Computed values

r2SCAN+SOC run on rutile stannic oxide, (1 0 1) slab, 5.3 Å slab finished: calculated VBM–CBM gap = 1.45 eV; vs expt.: bulk SnO2 (P42/mnm): band gap 3.6 eV (300 K, optical)
PBEsol run on intermetallic IrRhPd (P-3m1), (10-10) slab, 4.7 Å slab finished: calculated VBM–CBM gap = 0.00 eV
HISS run on intermetallic CrNi5 (P-62m), (10-10) slab, 11.0 Å slab finished: calculated VBM–CBM gap = 0.00 eV
HSE06 run on CuAlSSe (Cc) finished: calculated VBM–CBM gap = 2.67 eV
HSE06 run on Ti4AuC2Sb (P-6m2), (11-20) slab, 7.8 Å slab finished: calculated VBM–CBM gap = 0.00 eV
HSE06 run on intermetallic PdNiSn (P21/m), (0 1 0) slab, 9.4 Å slab finished: calculated VBM–CBM gap = 0.00 eV
TM run on potassium titanium sulfide KTiS2 (R3m), (11-20) slab, 5.3 Å slab finished: calculated VBM–CBM gap = 0.00 eV
PBEsol run on intermetallic Nb4VRu (P4/mmm), (1 1 0) slab, 11.2 Å slab finished: calculated VBM–CBM gap = 0.00 eV
r²SCAN run on H2MnOCl2 (Pnma), (1 0 0) slab, 13.3 Å slab finished: calculated VBM–CBM gap = 2.87 eV
PBEsol run on RbLi2InCl6 (R-3), (11-20) surface, 12.7 Å film finished: calculated VBM–CBM gap = 3.32 eV
HSE06 run on MgZn4S4Te (R3m), (11-20) slab, 5.9 Å slab finished: calculated VBM–CBM gap = 3.09 eV
r2SCAN+SOC run on intermetallic HgSnBi2 (Fm-3m), (1 1 0) slab, 10.8 Å slab finished: calculated VBM–CBM gap = 0.00 eV
HSEsol run on intermetallic Ca2Zn3In (Cm), (0 1 0) slab, 9.1 Å slab finished: calculated VBM–CBM gap = 0.00 eV
PBEsol run on intermetallic Nb2Co3Sn (P63/mmc), (10-10) slab, 12.9 Å slab finished: calculated VBM–CBM gap = 0.00 eV
rev-vdW-DF2 run on SrPtZn (P4/nmm), (100) surface, 10.8 Å film finished: calculated VBM–CBM gap = 0.00 eV
PBEsol run on intermetallic LiBaBi (P63/mmc), (11-20) slab, 12.4 Å slab finished: calculated VBM–CBM gap = 0.25 eV
HSE06 run on hafnium cobalt germanide HfCoGe (Pnma), (0 0 1) slab, 14.2 Å slab finished: calculated VBM–CBM gap = 0.00 eV
HSE06 run on palladium diselenide (Pa-3), (0 1 0) slab, 12.0 Å slab finished: calculated VBM–CBM gap = 0.00 eV; vs expt.: bulk PdSe2 (Pbca): band gap 0.4 eV (thermal gap)
PBEsol run on platinum palladium arsenide PtPd8As2 (C2/m), (1 1 0) slab, 11.5 Å slab finished: calculated VBM–CBM gap = 0.00 eV
HSEsol run on ordered AlP0.5Sb0.5 (R3m), (11-20) slab, 10.3 Å slab finished: calculated VBM–CBM gap = 1.00 eV
WC run on Ga2Al2BAs5 (R3m), (11-20) surface, 5.8 Å film (remark: doubtful: the gap is so narrow that the bands may be crossed or inverted) finished: calculated VBM–CBM gap = 0.03 eV
HSE06+D3 run on Hf3TiS2Se6 (C2), 2D form, thickness 1 layer finished: calculated VBM–CBM gap = 0.99 eV
r2SCAN+rVV10 run on germanium(II) oxide (Pca21), 2D form, 2L finished: calculated VBM–CBM gap = 2.63 eV
HISS run on intermetallic V3Ga2 (P4/mbm), (1 0 0) slab, 13.0 Å slab finished: calculated VBM–CBM gap = 0.00 eV